ilmenite-type calcium metastannate
functional: PBEsol
calculated VBM–CBM gap: 2.7 eV
measured: band gap 4.4 eV (powder, optical absorption)

CaAgP [P-62m]
functional: AM05
calculated VBM–CBM gap: 0.0 eV

monoclinic MoSnSSe$_3$ [#8]
functional: r2SCAN+rVV10
calculated VBM–CBM gap: 0.0 eV

AlGaN2 [Cm]
functional: GW (G0W0@PBE)
calculated VBM–CBM gap: 4.2 eV

monoclinic ordered In$_{0.75}$Ga$_{0.25}$Se$_{0.75}$S$_{0.25}$ [#6], freestanding sheet, 2 layers
functional: HSE06@PBE
calculated VBM–CBM gap: 1.8 eV

tetragonal Ni$_2$B (dinickel boride) [#140]
functional: LDA
calculated VBM–CBM gap: 0.0 eV
measured: band gap 0 eV (metallic, no gap)

InGa3Se2S2 [Pm], sheet, 1 layer
functional: PBE
calculated VBM–CBM gap: 2.0 eV

monoclinic Ga$_2$Te$_2$S [#9]
functional: r2SCAN+rVV10
calculated VBM–CBM gap: 1.3 eV

Sn$_2$PbCdCl$_8$, freestanding sheet
functional: HSE06@PBE
calculated VBM–CBM gap: 3.6 eV

tetragonal Cu$_3$PdAs$_2$ [#115]
functional: PW91
calculated VBM–CBM gap: 0.0 eV

rhombohedral ordered HgS$_{0.2}$Se$_{0.4}$Te$_{0.4}$ (11$\bar{2}$0) surface [#160], 8.8 Å film
functional: r2SCAN
calculated VBM–CBM gap: 0.9 eV

hexagonal Si$_2$CGe (10$\bar{1}$0) surface [#186], 5.9 Å film
functional: PBE+D3(BJ)
calculated VBM–CBM gap: 0.0 eV

trigonal Nb$_2$Ta$_2$Sr$_5$O$_{15}$ [#164]
functional: PBE
calculated VBM–CBM gap: 3.2 eV

monoclinic Ni$_4$CoSi$_{10}$ [#12]
functional: PBE
calculated VBM–CBM gap: 0.0 eV

orthorhombic Ga$_3$AsN$_2$ [#36]
functional: HSE03
calculated VBM–CBM gap: 2.2 eV

orthorhombic ordered ZrSi$_{0.5}$Ge$_{0.5}$O$_4$ [#47]
functional: PW91
calculated VBM–CBM gap: 1.4 eV

tetragonal rutile vanadium(IV) oxide (100) surface, 4.6 Å film
functional: PBE+U
calculated VBM–CBM gap: 0.0 eV
measured: bulk VO2 (P21/c): band gap 0.6 eV (298 K)

fluorite-type PtSn2 [Fm-3m], (111) surface, 7.4 Å film
functional: AM05
calculated VBM–CBM gap: 0.0 eV

monoclinic ordered Ge$_{0.5}$Si$_{2.5}$N$_4$ [#6]
functional: HSE06@PBE
calculated VBM–CBM gap: 5.6 eV

scheelite-type silver(I) perrhenate
functional: LDA
calculated VBM–CBM gap: 1.7 eV

tetragonal ordered CsCl$_{0.5}$I$_{0.5}$ [#123]
functional: HSE03
calculated VBM–CBM gap: 5.0 eV

GaN (gallium mononitride), thin film exposing the (001) face, about 8 Å thick
functional: HSE06@PBE
calculated VBM–CBM gap: 1.4 eV

In3Ga2AlP6 [C2]
functional: r2SCAN
calculated VBM–CBM gap: 1.7 eV

monoclinic Ga$_3$Se$_2$S [#8], freestanding sheet, 2 layers
functional: LDA
calculated VBM–CBM gap: 1.4 eV